formula; symmetry; case; experiment; theory; remark; result
Cr2PdB; I-4; -; -; DFT-PBE; -; volume 11.1 Å³ per atom
lonsdaleite (C); P63/mmc; -; C (diamond, Fd-3m): highest zone-centre phonon 1332 cm⁻¹ (single crystal, T2g, Raman); DFT (LDA); without LO-TO splitting; top optical phonon 1324 cm⁻¹
potassium arsenide; Fm-3m, cubic; -; K3As (P63/mmc): volume 36.99 Å³/atom (diffraction); PET-OMat-S (machine-learned potential); -; volume 34.4 Å³ per atom
BaS2; I4/mmm; -; BaS2 (C2/c): highest zone-centre phonon 474 cm⁻¹ (nanostructure, Raman); DFT-PBEsol; without LO-TO splitting; top optical phonon 501 cm⁻¹
Al6PAs2Sb3; P3m1, trigonal; -; -; DFT (r2SCAN); -; "shear modulus (Hill average) 38.02 GPa; Young's modulus (Hill average) 95.50 GPa; elastic constant C11 121.1 GPa; elastic constant C12 38.67 GPa; elastic constant C13 33.24 GPa"
B27 titanium monosilicide; -; under uniaxial strain of +1% in the [001] direction; "TiSi (Pnma): a = 6.55, b = 3.64, c = 4.99 Å (published cell of synthetic TiSi, on the paper's own axes); unstrained TiSi (Pnma): density 4.21 g/cm³ (X-ray)"; DFT-PBE; -; "lattice constant a 6.517 Å; lattice constant b 3.642 Å; lattice constant c 5.058 Å; density 4.202 g/cm³; mean distance to the nearest neighbour 2.497 Å; shortest distance from Ti to its first shell of neighbours 2.582 Å"
Sr2CuAsO6; Fm-3m, cubic; cell parameters taken from Sr2CuSbO6; -; SCAN; -; density of states within about 0.2 eV of the Fermi level 0.648 states/eV per atom
Co2SSb2O; Pm, monoclinic; under biaxial strain of -1.5% in the (010) plane; -; DFT-PBE; -; "longest distance from S to its first shell of neighbours 2.467 Å; strain normal to the (010) plane 1.359 %"
In2GaAsSb2; P3m1, trigonal; under uniaxial strain of +2% in the [1-100] direction; -; DFT (r2SCAN); -; lowest optical phonon at the zone centre (negative if imaginary) 35.93 cm⁻¹
Ga2Ge2O7; Fd-3m, cubic; -; -; MACE-MPA-0 (machine-learned potential); -; energy of formation -1.68 eV per atom
Sn2Pt2S7Se; P3m1; -1.5% biaxial strain in the (0001) plane; -; HSE06@PBE; doubtful: the step to a band edge, which was taken from another method's bands, may not hold here; calculated band gap 1.28 eV
ordered Mo0.5W0.5O3; Amm2, orthorhombic; -; -; HSE06@PBE; -; calculated smallest direct gap 3.026 eV